When CaCuO2 (infinite-layer, P4/mmm) is measured, the highest zone-centre phonon is 573 cm⁻¹ (film, 300 K, infrared reflectivity). Calculations on CaCuO2 [P4/mmm] (+1% biaxial strain in the (100) plane) with DFT-HSE06 (remark: without LO-TO splitting) yield a top zone-centre optical mode of 616 cm-1.

Calculations on CsBr₃ (cesium bromide) [P1̄] with DFT-PBEsol (remark: without LO-TO splitting) yield a top zone-centre optical mode of 167 cm-1.

Calculations on intermetallic MgPt₆Zn [Fm3̄m] with DFT-HSE06 (remark: without LO-TO splitting) yield a top zone-centre optical mode of 285 cm-1.

Experiment gives unstrained AgAlO2 (3-layer polytype, R-3m) a highest zone-centre phonon of 711 cm⁻¹ (powder, Raman). Calculations on delafossite AgAlO₂ [R3̄m] (applied [0001]–[112̄0] shear of +4.5%) with DFT-PBEsol (remark: without LO-TO splitting) yield a top zone-centre optical mode of 692 cm-1.